With DFT (PBEsol), we obtain for Hf2W3Mn (space group R-3m) (on the lattice of Hf2Cr3Mn) (remark: without LO-TO splitting) a highest zone-center phonon frequency of 422 cm⁻¹.
With PET-MAD-S 1.6 (machine-learned potential), we obtain for Ag2 Cu2 Te4 Ti1 (space group #121) (ε<sub>biax</sub> = +1.5% in the (001) plane, all other strains zero) (remark: without LO-TO splitting) a highest zone-center phonon frequency of 262 cm⁻¹.
Calculations on Cd1 Mg2 S2 Se1 (space group #160) with DFT (r2SCAN) (remark: without LO-TO splitting) yield a highest zone-center phonon frequency of 343 cm⁻¹.
Calculations on ordered Si<sub>0.5</sub>Ge<sub>0.125</sub>Sn<sub>0.375</sub> (space group #160) (-1% biaxial strain parallel to (0001)) with PET-OMAD-S (machine-learned potential) (remark: without LO-TO splitting) yield a highest zone-center phonon frequency of 447 cm⁻¹.
Calculations on C1 N1 Si2 Zr4 (space group #164) (-0.75% biaxial strain parallel to (0001)) with DFT (r2SCAN) (remark: without LO-TO splitting) yield a highest zone-center phonon frequency of 564 cm⁻¹.
Calculations on ordered Sn<sub>0.375</sub>Si<sub>0.625</sub> (space group #160) with PET-MAD-S 1.6 (machine-learned potential) (remark: without LO-TO splitting) yield a highest zone-center phonon frequency of 462 cm⁻¹.
With DFT (r2SCAN), we obtain for Al4 As3 In2 N3 (space group #156) (at the lattice parameters of Ga<sub>2</sub>Al<sub>4</sub>N<sub>3</sub>As<sub>3</sub>) (remark: without LO-TO splitting) a highest zone-center phonon frequency of 796 cm⁻¹.
With hybrid DFT (HSE06), we obtain for Al1 Co1 Ir1 Ti1 (space group #216) (at 12 GPa) (remark: without LO-TO splitting) a highest zone-center phonon frequency of 355 cm⁻¹.
With DFT (PBEsol), we obtain for Bi1 La1 O6 Ra2 (space group #148) (remark: without LO-TO splitting) a highest zone-center phonon frequency of 634 cm⁻¹.
With DFT (r2SCAN), we obtain for Cu1 Ga1 I4 (space group #82) (at 1 GPa) (remark: without LO-TO splitting) a highest zone-center phonon frequency of 215 cm⁻¹.
With PET-OMat-S (machine-learned potential), we obtain for Se1 V3 (space group #223) (at the lattice parameters of Nb<sub>3</sub>Se) (remark: without LO-TO splitting) a highest zone-center phonon frequency of 129 cm⁻¹.
Calculations on SrInFeF6 (space group P3m1) (on the lattice of BaInFeF6) with hybrid DFT (HSE06) (remark: without LO-TO splitting) yield a highest zone-center phonon frequency of 517 cm⁻¹.
Calculations on hexagonal GeSb4Te7 (space group P-3m1) with rVV10 (remark: without LO-TO splitting) yield a highest zone-center phonon frequency of 159 cm⁻¹.
Calculations on Cu2As (space group Fm-3m) with DFT (PBEsol) (remark: without LO-TO splitting) yield a highest zone-center phonon frequency of 210 cm⁻¹.
With optPBE-vdW, we obtain for H1 I2 K1 (space group #166) (remark: without LO-TO splitting) a highest zone-center phonon frequency of 711 cm⁻¹.
With PET-OMat-S (machine-learned potential), we obtain for Rb2LuBiS4 (space group P2/m) (at 4 GPa) (remark: without LO-TO splitting) a highest zone-center phonon frequency of 280 cm⁻¹.
With rVV10, we obtain for Bi1 S4 Sb3 Te2 (space group #8) (remark: without LO-TO splitting) a highest zone-center phonon frequency of 236 cm⁻¹.
Calculations on Al2 Ga1 Pt1 (space group #63) with DFT (PBEsol) (remark: without LO-TO splitting) yield a highest zone-center phonon frequency of 373 cm⁻¹.
With hybrid DFT (HSE06), we obtain for SiSn (space group P63mc) (remark: without LO-TO splitting) a highest zone-center phonon frequency of 359 cm⁻¹.
With DFT (PBEsol), we obtain for Ge1 Si2 Sn3 (space group #44) (ε<sub>biax</sub> = -1.5% in the (001) plane, all other strains zero) (remark: without LO-TO splitting) a highest zone-center phonon frequency of 395 cm⁻¹.
Calculations on Hg1 Ni1 (space group #221) (-2.25% biaxial strain parallel to (001)) with DFT (r2SCAN) (remark: without LO-TO splitting) yield a highest zone-center phonon frequency of 185 cm⁻¹.
With DFT (PBEsol), we obtain for As3 In4 N1 (space group #38) (-1.5% biaxial strain parallel to (001)) (remark: without LO-TO splitting) a highest zone-center phonon frequency of 436 cm⁻¹.
Calculations on 1T-niobium(IV) selenide (uniaxially strained by +0.75% along [1-100]) with optPBE-vdW (remark: without LO-TO splitting) yield a highest zone-center phonon frequency of 293 cm⁻¹.
Calculations on Cs1 K1 O2 Pd1 (space group #12) (at the lattice parameters of KRbPdO<sub>2</sub>) with MACE-MPA-0 (machine-learned potential) (remark: without LO-TO splitting) yield a highest zone-center phonon frequency of 443 cm⁻¹.
Calculations on Ag1 As2 Bi2 Hg1 (space group #6) with DFT (r2SCAN) (remark: without LO-TO splitting) yield a highest zone-center phonon frequency of 155 cm⁻¹.
Calculations on Al5 Ga2 P4 Sb3 (space group #160) (+3% biaxial strain parallel to (11-20)) with SevenNet-l3i5 (machine-learned potential) (remark: without LO-TO splitting) yield a highest zone-center phonon frequency of 380 cm⁻¹.
With DFT (PBEsol), we obtain for Sr2CAs2ClBr (space group Cm) (-1% uniaxial strain along [010]) (remark: without LO-TO splitting) a highest zone-center phonon frequency of 1096 cm⁻¹.
Calculations on indium orthoniobate (space group #30) (ε<sub>biax</sub> = +2.4% in the (001) plane, all other strains zero) with DFT (r2SCAN) (remark: without LO-TO splitting) yield a highest zone-center phonon frequency of 804 cm⁻¹. As measured, unstrained InNbO4 (P2/c) has a highest zone-centre phonon of 817 cm⁻¹ (powder, Raman spectroscopy).
With DFT (PBEsol), we obtain for Cd2 Hg1 Se1 Te2 (space group #8) (+1.12% shear, axes [001] and [010]) (remark: without LO-TO splitting) a highest zone-center phonon frequency of 176 cm⁻¹.
With PET-OMAD-S (machine-learned potential), we obtain for ordered Mg<sub>0.2</sub>Cd<sub>0.8</sub>Se (space group #160) (+2.4% biaxial strain parallel to (0001)) (remark: without LO-TO splitting) a highest zone-center phonon frequency of 284 cm⁻¹.
Calculations on Fe1 Pt4 (space group #87) with DFT (r2SCAN) (remark: without LO-TO splitting) yield a highest zone-center phonon frequency of 178 cm⁻¹.
With DFT (PBEsol), we obtain for SrHN (space group I4mm) (remark: without LO-TO splitting) a highest zone-center phonon frequency of 3274 cm⁻¹.